Formula  Symmetry  Case  expt.  Functional  Remark  Result
CsKF2  P4/mmm  -  -  DFT (PBEsol)  -  mean electron effective mass 0.48 m_e
CdGeMgO$_6$Si  R3  biaxial ε$_∥$ = +2.25%, (0001) plane  -  DFT (PBE)  -  calculated band gap 2.5 eV
CdCuSSe  Pmm2  -  -  MACE-MPA-0 (machine-learned potential)  without LO-TO splitting  highest zone-center phonon frequency 258 cm-1
AsGa$_4$P$_3$  Amm2  under uniaxial strain of +2.25% in the [100] direction, other dimensions fixed  -  DFT (PBEsol)  doubtful  static dielectric constant 14
B20 RuSi  -  -  band gap 0.26 eV (electrical transport)  hybrid DFT (HSE06)  doubtful: the step to a band edge, which was taken from another method's bands, may not hold here  calculated smallest direct gap 0.695 eV
Cd$_3$HgS$_2$Se$_2$  Pmm2  biaxial ε$_∥$ = -1.5%, (100) plane  -  DFT (PBEsol)  -  volume 26 Å³/atom
As$_3$Cd$_6$Sb  R$\bar{3}$m  -  -  MACE-MPA-0 (machine-learned potential)  -  lowest optical phonon at the zone centre (negative if imaginary) -57.69 cm⁻¹
In$_2$LaN$_3$  P$\bar{3}$m1  33% unlike-species pairs, P3m1 ordering  -  DFT (PBEsol)  -  volume 14 Å³/atom
Au$_3$Cl$_6$Li$_2$  C2/m  at 3 GPa  -  DFT (PBE)  -  longest distance from Au to its first shell of neighbours 2.489 Å; change in volume -15.46 %
NbO$_6$ScSr$_2$  P4/mmm  -  -  DFT (PBE)  -  shear modulus (Hill average) 84.72 GPa; Young's modulus (Hill average) 213.5 GPa; elastic constant C11 308.8 GPa; elastic constant C12 77.69 GPa; elastic constant C13 72.30 GPa
Hf$_2$O$_6$Sn  C2  -  -  DFT (PBEsol)  -  volume 23 Å³/atom
Cu$_4$In$_3$O$_8$Sc  C2/m  biaxial ε$_∥$ = -1.6%, (001) plane  -  DFT (PBE)  -  mean electron effective mass 0.54 m_e
Ba2ZrTiO6  P4mm  started as P4mm  -  GW (G₀W₀@PBE)  -  calculated smallest direct gap 3.969 eV
GeMn$_3$O$_4$  Cm  -  -  rev-vdW-DF2  -  lattice constant a 4.307 Å; lattice constant b 4.117 Å; lattice constant c 10.60 Å; density 5.401 g/cm³; mean distance to the nearest neighbour 2.021 Å; β of the conventional cell 99.60 °
B2 AlCo  -  -  Debye temperature 630 K (calorimetric, adiabatic low-temperature calorimetry)  DFT (PBE)  -  elastic constant C44 143.7 GPa; Poisson's ratio (Hill average) 0.247; longitudinal speed of sound in a polycrystal 7.310 km/s; transverse speed of sound in a polycrystal 4.237 km/s; elastic Debye temperature 619.0 K
GaAlPSb  I-4m2  -  -  DFT (r2SCAN)  -  hole mass (harmonic mean over directions) 0.184 m_e; energy relative to the Pmm2 order -0.256 meV/atom
Hf5CN4  R-3m  -  -  DFT (PBE)  -  formation energy -1.6 eV/atom
BiFe$_2$O$_6$Ti  R3  at 1.5 GPa  -  DFT-LDA  not the ground state  net magnetic moment 0.9 μB/atom
HfO$_4$Ti  Pc  biaxial ε$_∥$ = -1%, (001) plane  -  DFT (PBE)  -  volume 11 Å³/atom
CNNaO  R3m  uniaxial [0001] strain of +0.8%  -  DFT-LDA  -  energy relative to the unstrained cell 0.221 meV/atom; uniaxial stress, positive in tension 0.736 GPa
SrSi2  R-3m  -  -  MACE-MPA-0 (machine-learned potential)  without LO-TO splitting  highest zone-center phonon frequency 380 cm-1
Bi$_2$S$_3$  -  free-standing 2D crystal, keeping the Bi$_2$Se$_3$ lattice  -  DFT (PBE)  -  hole mass (harmonic mean over directions) 1.385 m_e
TaNb2C3  R32  -  -  revPBE  -  volume 12 Å³/atom
Ge$_6$SSe$_2$Te$_3$  C2  biaxial ε$_∥$ = +0.5%, (001) plane  -  DFT (PBE)  -  energy relative to the unstrained cell 0.130 meV/atom; mean in-plane stress, positive in tension 0.285 GPa
O$_4$SiSn  F$\bar{4}$3m  -  -  DFT-LDA  -  shear modulus (Hill average) 25.28 GPa; Young's modulus (Hill average) 70.47 GPa; elastic constant C11 126.9 GPa; elastic constant C12 102.5 GPa; elastic constant C44 40.92 GPa
cubic KNbO$_3$  -  -  KNbO3 (orthorhombic perovskite, Amm2): formation enthalpy -1336 kJ/mol (powder, 298 K, oxide melt solution calorimetry with thermochemical cycle)  MACE-MPA-0+D3(BJ) (machine-learned potential)  -  formation energy -2.7 eV/atom
double perovskite AgCl$_6$Rb$_2$Sb  -  biaxial ε$_∥$ = -1.2%, (111) plane  -  DFT-LDA  -  calculated smallest direct gap 2.191 eV
Pb2ZnReO6  Fm-3m  -  -  SevenNet-l3i5 (machine-learned potential)  -  shear modulus (Hill average) 35.93 GPa; Young's modulus (Hill average) 98.70 GPa; elastic constant C11 161.8 GPa; elastic constant C12 114.0 GPa; elastic constant C44 47.18 GPa; Poisson's ratio (Hill average) 0.373
Bi$_4$GeSnTe$_8$  -  free-standing 2D crystal, biaxial in-plane strain ε = +1.2%  -  DFT (PBE)  doubtful  hole mass (harmonic mean over directions) 0.720 m_e
Ga$_3$InSe$_4$  P3m1  -  -  DFT-LDA  -  hole mass (harmonic mean over directions) 0.129 m_e
Rb6O2ClI  P4/mmm  -  -  MACE-MPA-0 (machine-learned potential)  -  formation energy -1.4 eV/atom
As$_4$BIn$_3$  Pm  uniaxial [010] strain of +1.5%  -  DFT (PBE)  -  volume 25 Å³/atom